First-principles data

Formula, Space group, System, Theory, Result, experimental value
defect chalcopyrite cadmium gallium sulfide, -, -, revPBE, ΔE_f -0.66 eV/atom, -
rock-salt SrSe, Fm-3m, on the r2SCAN+rVV10 structure, DD-r2SCANH with spin-orbit coupling, calculated minimum vertical gap between the valence and conduction bands 4.32 eV, "smallest direct gap = 4.47 eV (NaCl structure, 2 K, at X)"
tetragonal strontium iron arsenide (SrFe2As2), No. 139, -, vdW-DF3-opt2, a 3.896 angstrom; unit cell dimension c 12.017 angstrom, "a = 3.928, c = 12.392 Å (tetragonal ThCr2Si2-type (122), powder X-ray diffraction)"
tetragonal bismuthyl chloride, No. 129, -, HSE, a 3.871 angstrom; unit cell dimension c 7.933 angstrom, "a = 3.892, c = 7.376 Å (tetragonal, powder, XRD)"
TiAl3-type VPt3, -, -, BEEF-vdW, spin moment at the V site 1.07 Bohr magnetons; spin moment at the Pt site 0.07 Bohr magnetons, "VPt3 (phase not stated): ordered moment = 1 μB (for V, 1.7 K, atomically ordered)"
BGO (BGO), -, on the r2SCAN structure, HSE, calculated band-gap energy 4.96 eV, "band gap = 4.1 eV (eulytite, 298 K, approximate value)"
SrB4O7, Pmn21, -, r²SCAN, atomic volume 8.4 Å^3/atom, volume = 8.37 Å³/atom (diffraction)
nickel(II) orthosilicate spinel, -, -, vdW-DF2, effective isotropic shear modulus μ 83.7 GPa; Young's modulus (isotropic average) 217 GPa; Poisson's ratio (polycrystalline average) 0.297; elastic stiffness coefficient c11 289 GPa; elastic stiffness coefficient c12 123 GPa; elastic stiffness coefficient c13 123 GPa, "shear modulus = 106 GPa (spinel, single crystal, 298 K), C11 = 366 GPa (single crystal, 293 K, Brillouin spectroscopy), C12 = 155 GPa (single crystal, 293 K, Brillouin spectroscopy); Ni2SiO4 (olivine, Pnma): Poisson's ratio = 0.29 (single crystal, 298 K, Hill average of single-crystal constants, Brillouin scattering)"